Simulation summary

Hf2SnSiO8 (#119), Hf-site Ta (4-fold site), 1 of 4 replaced
functional: LAK
theoretical largest Eg near the Fermi energy: 4.008 eV
theoretical ε(lowest unoccupied) − ε(highest occupied): 0.000 eV

ordered Sc0.5Al0.5N (#164), Al-site Ga (site 1 of 2), 1 of 12 replaced
functional: LDA
theoretical largest Eg near the Fermi energy: 0.218 eV
theoretical ε(lowest unoccupied) − ε(highest occupied): 0.218 eV

Zn6SSe5 (#1)
functional: mBJ
theoretical largest Eg near the Fermi energy: 2.963 eV
theoretical ε(lowest unoccupied) − ε(highest occupied): 2.963 eV

Rb2GeSe3 (#12), Se-site I (site 1 of 3), 5.56% I doping
functional: HSE06@PBE
remark: doubtful
theoretical largest Eg near the Fermi energy: 1.151 eV
total magnetization of the cell: 1 μ_B

GeBiSbSe4 (R3m), Sn substituting for Bi, 1 in 4
functional: rev-vdW-DF2
theoretical largest Eg near the Fermi energy: 0.300 eV
theoretical ε(lowest unoccupied) − ε(highest occupied): 0.000 eV

InAl2N3 (#8)
functional: PBE0+D3(BJ)
theoretical largest Eg near the Fermi energy: 3.623 eV
theoretical ε(lowest unoccupied) − ε(highest occupied): 3.623 eV

SrZn2P2 (#164)
functional: HSE06
theoretical largest Eg near the Fermi energy: 1.452 eV
theoretical ε(lowest unoccupied) − ε(highest occupied): 1.452 eV
measured: band gap = 1.7 eV (powder, diffuse reflectance)

ordered In0.25Al0.75Sb (#25)
functional: HSE06@PBE
theoretical largest Eg near the Fermi energy: 1.453 eV
theoretical ε(lowest unoccupied) − ε(highest occupied): 1.453 eV

alpha-Ga4GeO8, neutral O interstitial, 26-site supercell
functional: LAK
theoretical largest Eg near the Fermi energy: 2.327 eV
theoretical ε(lowest unoccupied) − ε(highest occupied): 2.327 eV

TiSiO4 (P2), neutral Ti vacancy (site 2 of 2), 36-atom cell
functional: HSE03
remark: doubtful
theoretical largest Eg near the Fermi energy: 1.938 eV

In4Ga3AlN8 (#156)
functional: HSE06@PBE
theoretical largest Eg near the Fermi energy: 1.160 eV
theoretical ε(lowest unoccupied) − ε(highest occupied): 1.160 eV

Zr2Sn2S7Se (#8), S-site P (site 5 of 5), 1 of 14 replaced
functional: r2SCANh
theoretical largest Eg near the Fermi energy: 0.841 eV
theoretical ε(lowest unoccupied) − ε(highest occupied): 0.841 eV
total magnetization of the cell: 1 μ_B
largest single-site spin moment (m_max): 0.467 μ_B

FeSi-type osmium monosilicide, neutral Os vacancy, 32-site supercell
functional: r2SCAN
theoretical largest Eg near the Fermi energy: 0.432 eV
theoretical ε(lowest unoccupied) − ε(highest occupied): 0.000 eV
measured: undoped OsSi (cubic FeSi type, P213): band gap = 0.34 eV (300 K)

InGa2AlO6 (#8), neutral O vacancy (next to 1 Al and 2 Ga), 30-site supercell
functional: SCAN
theoretical largest Eg near the Fermi energy: 2.057 eV
theoretical ε(lowest unoccupied) − ε(highest occupied): 2.057 eV

GeSi2 (#6)
functional: PBE0
theoretical largest Eg near the Fermi energy: 1.807 eV
theoretical ε(lowest unoccupied) − ε(highest occupied): 1.807 eV

4H-SnS2 (P63mc), O substituting for S (site 2 of 2), 1 in 16
functional: HSE06@PBE
theoretical largest Eg near the Fermi energy: 1.760 eV
theoretical ε(lowest unoccupied) − ε(highest occupied): 1.760 eV
measured: undoped SnS2 (4-layer polytype, P63mc): band gap = 2.22 eV (optical absorption)

beta-quartz beryllium fluoride
functional: PBE0
theoretical largest Eg near the Fermi energy: 11.20 eV
theoretical ε(lowest unoccupied) − ε(highest occupied): 11.20 eV

Ga2AlN3 (#156)
functional: vdW-DF-cx
theoretical largest Eg near the Fermi energy: 2.233 eV
theoretical ε(lowest unoccupied) − ε(highest occupied): 2.233 eV
measured: Ga2AlN3 (alloy, P63mc): band gap = 4.09 eV (film, photoluminescence peak)

BiSbSeTe2 (#6), Te-site I (next to 1 Bi, 2 Sb and 3 Te), 25% I doping
functional: PBE+D3(BJ)
theoretical largest Eg near the Fermi energy: 0.251 eV
theoretical ε(lowest unoccupied) − ε(highest occupied): 0.000 eV

ordered AlSe0.5S0.5 (#160), neutral Al vacancy (site 1 of 4), 32-site supercell
functional: PBE+D3
remark: doubtful: the moment doesn't fit the electron count, so bands are partly filled on this k-mesh
theoretical largest Eg near the Fermi energy: 0.690 eV
theoretical ε(lowest unoccupied) − ε(highest occupied): 0.000 eV

GaB2N3 (#44)
functional: r2SCAN
theoretical largest Eg near the Fermi energy: 3.403 eV
theoretical ε(lowest unoccupied) − ε(highest occupied): 3.403 eV

paraelectric antimony sulfide iodide
functional: LDA
theoretical largest Eg near the Fermi energy: 1.400 eV
theoretical ε(lowest unoccupied) − ε(highest occupied): 1.400 eV
measured: optical gap = 1.95 eV (paraelectric, 300 K, optical absorption edge)

ordered Ge1.5Si1.5N4 (#146), neutral N vacancy (next to 3 Ge), 28-site supercell
functional: LDA
theoretical largest Eg near the Fermi energy: 1.741 eV
theoretical ε(lowest unoccupied) − ε(highest occupied): 0.000 eV

MgInAlO4 (#74), In-site Si, 1 of 4 replaced
functional: r2SCAN
theoretical largest Eg near the Fermi energy: 3.400 eV
theoretical ε(lowest unoccupied) − ε(highest occupied): 0.000 eV